aluminum (Al), biaxial ε_∥ = +2%, (001) plane
functional: GGA-PBEsol
volume per atom: 17 Å3/atom
lab value: unstrained Al (Fm-3m): volume 16.60 Å³/atom (diffraction)

MgPbSSe [R3m]
functional: GGA-PBEsol
volume per atom: 23 Å3/atom

ordered Hf0.5Zr0.5TiNbN3 [P3m1], biaxial ε_∥ = +2.4%, (0001) plane
functional: MACE-MPA-0 (machine-learned potential)
volume per atom: 11 Å3/atom

ordered WSe1.75Te0.25 [P3m1], biaxial ε_∥ = -3%, (0001) plane
functional: GFN1-xTB (tight binding)
volume per atom: 18 Å3/atom

La2ZnSnO6 [Fm-3m]
functional: GGA-PBEsol
volume per atom: 13 Å3/atom

Gd3YNi4Sb4 [P-43m], at 12 GPa
functional: GGA-PBEsol
volume per atom: 19 Å3/atom

alpha-quartz silicon dioxide
functional: SevenNet-0 (machine-learned potential)
volume per atom: 13 Å3/atom
lab value: volume 13.03 Å³/atom (diffraction)

TiNb [Cmmm]
functional: WC
volume per atom: 17 Å3/atom

2H-copper gallium oxide
functional: PBE+D3
volume per atom: 11 Å3/atom
lab value: CuGaO2 (R-3m): volume 11.32 Å³/atom (diffraction)

NiCu2Zn [P4/mmm], biaxial ε_∥ = -1%, (001) plane
functional: GGA-PBEsol
volume per atom: 11 Å3/atom
lab value: unstrained NiCu2Zn (P4/mmm): volume 12.01 Å³/atom (diffraction)

Ge5C [P-62m], biaxial ε_∥ = +2%, (0001) plane
functional: GFN1-xTB (tight binding)
volume per atom: 20 Å3/atom

SnSi7C8 [Cm], -1% biaxial strain in the (001) plane
functional: MACE-MPA-0+D3(BJ) (machine-learned potential)
volume per atom: 11 Å3/atom

ZnCo3C [Pm-3m], spins antiparallel between neighbouring (111) planes
functional: GGA-PBEsol
volume per atom: 10 Å3/atom

Pb2HfNbO6 [P4/mmm], -2% [100] uniaxial strain
functional: LDA
volume per atom: 13 Å3/atom

ordered Mg0.25Zn0.75Te [Pm]
functional: MACE-MPA-0 (machine-learned potential)
volume per atom: 31 Å3/atom

CuGe2N3 [Cmc21]
functional: GGA-PBE
volume per atom: 12 Å3/atom

Sr2NiCoO6 [P4/mmm], biaxial ε_∥ = -1.2%, (100) plane
functional: GGA-PBEsol
volume per atom: 11 Å3/atom

ZrNbTa2Si2 [Amm2], pressure: 6 GPa
functional: PET-OMat-S (machine-learned potential)
volume per atom: 17 Å3/atom

cesium lead trichloride (CsPbCl3) [Amm2]
functional: PET-OMat-S (machine-learned potential)
volume per atom: 37 Å3/atom
lab value: CsPbCl3 (Pm-3m): volume 35.22 Å³/atom (diffraction)

TaW2Mo2 [C2/m], biaxial ε_∥ = +1.6%, (001) plane
functional: EAM (force field)
volume per atom: 16 Å3/atom

manganese(II) telluride (MnTe) [P63/mmc], biaxial ε_∥ = -0.5%, (0001) plane
functional: GGA-PBEsol
volume per atom: 21 Å3/atom
lab value: unstrained MnTe (Fm-3m): volume 26.73 Å³/atom (diffraction)

VCoB2 [I-4m2], pressure: 5 GPa
functional: GGA-PBEsol
volume per atom: 8 Å3/atom

Sr2RuNbO6 [I4/m], biaxial ε_∥ = -0.75%, (001) plane
functional: PBEsol+D3(BJ)-ATM
volume per atom: 12 Å3/atom

fluorite-type nickel disilicide
functional: GFN1-xTB (tight binding)
volume per atom: 15 Å3/atom
lab value: volume 13.17 Å³/atom (diffraction)